schuetteite (basic mercuric sulfate) [P31]
functional: r2SCAN+rVV10
volume: 14 Å3/atom
lab value: volume 14.37 Å³/atom (diffraction)

Y3PdCu (0001) [R3]
functional: r²SCAN
surface formation energy: 1.1 J/m^2

Al4SiC4 [P63mc]
functional: r²SCAN
r2SCAN high-frequency relative permittivity: 7.12

GaAs2O6 [P63], neutral O monovacancy (V_O)
functional: r²SCAN
total magnetic moment change ΔM upon vacancy formation: 0.00 μB

Cs2CdSnO4 [I-4]
functional: r²SCAN
calculated smallest direct gap: 2.46 eV

Ba9Pd6O2 (20-23) [P-62m]
functional: r²SCAN
surface formation energy: 0.4 J/m^2

Eu3GaO [I4/mcm]
functional: r²SCAN
total DOS at the Fermi energy: 1.17 per eV per atom

Ba2La2Bi3 [P213]
functional: r2SCAN+rVV10
volume: 38 Å3/atom

aluminum tantalate (AlTaO4) [P-421m], (110) face
functional: r²SCAN
adsorption energy of intact H2 (r²SCAN): -0.28 eV

PbSiO3 [P2/c]
functional: HSE
calculated energy band gap: 4.3 eV

Ni5Zn3GaAs (0001) [R3m]
functional: the study of adsorption in HSE06 (starting from r2SCAN+rVV10's structures)
remark: on one of two sides that nearly tie
HSE06 ΔE_ads(H): -0.44 eV

Rb3Bi2(PO4)3 [C2/c]
functional: r²SCAN
volume: 16 Å3/atom